First-principles data

When rock-salt LaN (space group Fm-3m) is calculated with optB88-vdW, the calculated band gap is 0.0 eV. We ran HISS+SOC on W₂Cu (space group No. 164) and found that its calculated band gap is 0.0 eV. We ran r2SCAN on TaRu₂Cu (space group No. 119) and found that its calculated band gap is 0.0 eV. We ran r2SCAN+rVV10 on Rb₄NbO₄ (space group No. 12) and found that its calculated band gap is 0.0 eV. We ran rev-vdW-DF2 on CuAu₂Ag₆Sn₃ (space group No. 12) and found that its calculated band gap is 0.0 eV. When TiPtS₂Se₂ (space group No. 164) is calculated with BEEF-vdW (remark: doubtful: it relaxed to a cell whose proportions differ from the given one's by over 8%), the calculated band gap is 0.0 eV. When Ge2C (space group I41/amd) is calculated with HSE06, the calculated band gap is 0.0 eV. When BaInGe (space group C2/m) is calculated with HSE03, the calculated band gap is 0.0 eV. When GeSiC₂ (space group No. 115) ((001) in-plane biaxial strain of +1.2%) is calculated with HSE06, the calculated band gap is 2.4 eV. We ran mBEEF on Mg₄ZnSe₅ (space group No. 160) (at p = 1.5 GPa) and found that its calculated band gap is 2.9 eV. When Mg₂ScAl₃O₈ (space group No. 166) is calculated with DD-r2SCANH, the calculated band gap is 8.0 eV. We ran r2SCAN0 on Sc2Se3 (space group R-3) and found that its calculated band gap is 2.8 eV. Experiment gives Sc2Se3 (Fddd) a band gap of 2.13 eV. We ran HSE06 on TiGeO4 (space group Cmmm) (-0.75% uniaxial strain along [001]) and found that its calculated band gap is 2.9 eV. When Cd₃S₂Te (space group No. 156) is calculated with r2SCAN, the calculated band gap is 0.3 eV. When InGaZnO4 (space group R3m) (-2% biaxial strain in the (0001) plane) is calculated with HSE06, the calculated band gap is 3.0 eV. Experiment gives unstrained InGaZnO4 (R-3m) a band gap of 3.5 eV (single crystal). We ran HSE06 on calcium diantimonide (CaSb₂) (space group No. 11) and found that its calculated band gap is 0.0 eV. Measurements on it find a band gap of 0 eV (a metal, no gap). When CdZn₃SeTe₃ (space group No. 160) (at p = 4 GPa) is calculated with Hartree-Fock+SOC, the calculated band gap is 7.7 eV. We ran r2SCAN on Rh3Pd3Zn3InGa2 (space group Cmm2) (at 2 GPa) and found that its calculated band gap is 0.0 eV. When Cu2CdGeS3Se (space group Cm) is calculated with LC-ωPBE, the calculated band gap is 6.5 eV. We ran LC-ωPBE on Mg2ZnN2 (space group I4/mmm) (at 16 GPa) and found that its calculated band gap is 5.9 eV. We ran r2SCAN on BaZnSnSi₂ (space group No. 119) (at the lattice parameters of BaZnAlSi₂) and found that its calculated band gap is 0.0 eV. We ran HISS on Y₂HfP₃ (space group No. 139) and found that its calculated band gap is 0.0 eV. We ran HISS on Cd₂AsI (space group No. 122) and found that its calculated band gap is 1.8 eV. We ran B3LYP on CsRbHgO₂ (space group No. 107) and found that its calculated band gap is 3.8 eV. When Nb (space group Im-3m) (-0.75% uniaxial strain along [001]) is calculated with r2SCAN, the calculated band gap is 0.0 eV. When unstrained Nb (Im-3m) is measured, the band gap is 0 eV (a metal, no gap). When Ge₃Si₂C (space group No. 44) is calculated with MGGAC, the calculated band gap is 0.2 eV. We ran HSE06 on Ti₃N₂ (space group No. 160) and found that its calculated band gap is 0.0 eV. We ran r2SCAN+D3(BJ) on MoSTe (space group R3m) (+2% biaxial strain in the (0001) plane) and found that its calculated band gap is 0.4 eV. When B₂PAs (space group No. 122) ([110] axis strained uniaxially by -1.5%) is calculated with HSE06, the calculated band gap is 1.8 eV. We ran HSE06 on K₅NaO₂Po (space group No. 123) and found that its calculated band gap is 1.6 eV. When HfZr₃V₄Ge₄ (space group No. 107) is calculated with HSE12, the calculated band gap is 0.0 eV. When BaAuZn₂ (space group No. 166) is calculated with r2SCAN, the calculated band gap is 0.0 eV.